| Formula | Symmetry | Method | Volume [Å^3/atom] | experiment |
|---|---|---|---|---|
| magnesium bromide chloride | C2/m | r²SCAN+rVV10 | 24 | - |
| VWP2 | Pmc21 | r2SCAN | 14 | - |
| Mg2Ag4Sn | Immm | r2SCAN | 20 | - |
| Mn2PdCl8 | C2/m | r²SCAN+U+rVV10 | 26 | - |
| Tl2OsBr6 | I4/mmm | r²SCAN+rVV10 | 29 | - |
| Ti6Fe5Ir | Immm | r2SCAN | 13 | - |
| NbNi14In | P4/mmm | r2SCAN | 11 | - |
| CrNi7 | P4/mmm | r2SCAN | 11 | - |
| hafnium digermanide | Fddd | r2SCAN | 18 | HfGe2 (Cmcm): volume 18.03 Å³/atom (diffraction) |
| Sc2Pd3Zn4 | C2/m | r2SCAN | 16 | - |
| BaNiRuP2 | I-4m2 | r2SCAN | 19 | - |
| C9H20ClO3PV | P-1 | r²SCAN+rVV10 | 9 | - |
| Rb2UHfO6 | Fm-3m | r2SCAN | 15 | - |
| Y2Ag3ZnAl4 | P-4m2 | r2SCAN | 19 | - |
| Fe2IrGa | F-43m | r2SCAN | 13 | - |
| CdC4O4·2H2O | P21/c | r²SCAN+rVV10 | 10 | volume 10.07 Å³/atom (291 K, diffraction) |
| RbLiB2Cl8 | R-3 | r2SCAN | 23 | - |
| NbVSe5 | P21/m | r²SCAN+rVV10 | 22 | - |
| tin(IV) iodate | P-1 | r²SCAN+rVV10 | 15 | volume 15.65 Å³/atom (296 K, diffraction) |
| Zn5Ga3Al3 | C2 | r2SCAN | 17 | - |
| Hf2V3Ni | R-3m | r2SCAN | 16 | - |
| Mg10PtBi4 | I4/m | r²SCAN+rVV10 | 26 | - |
| Na2CeNpCl8 | P-1 | r²SCAN+U | 30 | - |
| Hf3MnFe2 | P4/mmm | r2SCAN | 16 | - |